At the PBEsol level, tetragonal NaTl2Bi [P4/mmm, #123] shows an atomic volume of 28.1 Å³/atom.
At the HSE06+D3 level, SiF4 [I-43m] shows an atomic volume of 15.9 Å³/atom. As measured, it has a volume of 15.83 Å³/atom (diffraction).
According to PBE, LaZnGe [P63/mmc] has an atomic volume of 23.4 Å³/atom.
According to PBE, tetragonal ZrO2 [P42/m, #84] has an atomic volume of 20.4 Å³/atom. When ZrO2 (P21/c) is measured, the volume is 11.73 Å³/atom (298 K, diffraction).
At the PBE level, orthorhombic ScCoSi [Pnma, #62] shows an atomic volume of 14.6 Å³/atom.
At the r2SCAN+rVV10 level, tetragonal CsHg2Cl3 [P4/mmm, #123] shows an atomic volume of 34.1 Å³/atom.
At the r²SCAN level, monoclinic CsMn3S4 [P2, #3] shows an atomic volume of 29.2 Å³/atom.
According to PBE, tetragonal YTiIr [P4/nmm, #129] has an atomic volume of 21.1 Å³/atom.
According to r²SCAN, tetragonal LiMnO2 [I41/amd] has an atomic volume of 9.2 Å³/atom. In the lab, it shows a volume of 9.22 Å³/atom (diffraction).
According to r²SCAN, cubic K3AsS4 [I-43m, #217] has an atomic volume of 28.2 Å³/atom.
At the r2SCAN+U level, monoclinic CoFe5O8 [P2/c, #13] shows an atomic volume of 10.7 Å³/atom.
At the r²SCAN level, monoclinic ordered Ga0.5Al0.5BO3 [C2, #5] shows an atomic volume of 8.2 Å³/atom.
According to r²SCAN, monoclinic Na3Fe4O8 [C2/m, #12] has an atomic volume of 11.1 Å³/atom.
According to r²SCAN, cubic Cs2NaIrF6 [Fm-3m, #225] has an atomic volume of 16.7 Å³/atom.
According to r2SCAN+rVV10, orthorhombic Li2S [Pnma, #62] has an atomic volume of 14.2 Å³/atom. Measurements on Li2S (Fm-3m) find a volume of 15.62 Å³/atom (diffraction).
According to HSE06, monoclinic LaTaO4 [P2/c, #13] has an atomic volume of 13.8 Å³/atom. As measured, LaTaO4 (Cmc21) has a volume of 13.72 Å³/atom (diffraction).